[DFT (PBEsol)] NaCl-type BaO: shear modulus (Hill average) = 38.50 GPa, Young's modulus (Hill average) = 99.20 GPa, elastic constant C11 = 138.2 GPa, elastic constant C12 = 48.14 GPa, elastic constant C44 = 34.68 GPa [lab value: shear modulus = 35.4 GPa, C11 = 125.7 GPa (single crystal, 293 K, ultrasonic), C12 = 48.1 GPa (single crystal, 293 K, ultrasonic), C44 = 33.7 GPa (experimental value quoted from Madelung's handbook)]
[BEEF-vdW] NiRu₃Ge₄ in Pm: calculated band gap = 0.00 eV
[PET-OMAD-S (machine-learned potential)] WNbB₂ in P1, P1 order with 55% unlike pairs: energy relative to the Amm2 order = 4.766 meV/atom
[hybrid DFT (HSE06)] Co₂VNb₃Si₄ in C2: energy of formation = -0.58 eV per atom
[SevenNet-0 (machine-learned potential)] BiMg₂KRbSb in Amm2: bulk modulus = 17 GPa
[DFT (PBEsol)] Cu₃Pt₄Mn₂Fe₃ in P2/m: density of states within about 0.4 eV of the Fermi level = 0.923 states/eV per atom, spin polarisation near the Fermi level = -11.29 %, largest spin moment on one atom = 3.107 μB
[DFT (PBEsol)] Ga₂Rh in P4/mmm (remark: without LO-TO splitting): top optical phonon = 261 cm⁻¹
[hybrid DFT (HSE06)] SrSiCl₆ in Fm3̄m, on the lattice of BaSiCl6: calculated band gap = 3.81 eV
[DFT (r2SCAN)] CdPb₄Te₅ in P6̄m2 (remark: doubtful: the gap is so narrow that the bands may be inverted): hole mass (harmonic mean over directions) = 0.200 m_e
[DFT (PBEsol)] Cu₄BaSe₃ in Cmcm, +1.5% biaxial strain in the (100) plane: volume = 19.7 Å³ per atom
[DFT-LDA] CF₃I in Cmce, at 1.5 GPa: calculated smallest direct gap = 3.257 eV
[MACE-MPA-0 (machine-learned potential)] Sn₂AuNi₃Sb in Cm, +2% biaxial strain in the (001) plane: energy relative to the unstrained cell = 5.316 meV/atom, mean in-plane stress, positive in tension = 2.370 GPa
[DFT (PBEsol)] Ni₃Co₆WTi₂ in R3m: elastic constant C33 = 476.2 GPa, elastic constant C44 = 111.2 GPa, Poisson's ratio (Hill average) = 0.285, longitudinal speed of sound in a polycrystal = 6.485 km/s, transverse speed of sound in a polycrystal = 3.556 km/s, elastic Debye temperature = 528.5 K
[rVV10] C₆H₂B₂Cl₂Te₄ in P1̄, at 2 GPa: mean electron mass = 0.70 electron masses
[optPBE-vdW] Al₄IrCo₅WTi in Pmmm: calculated band gap = 0.00 eV
[DFT (PBEsol)] RbMg4Sb3 in P4/mmm: lowest optical phonon at the zone centre (negative if imaginary) = 42.31 cm⁻¹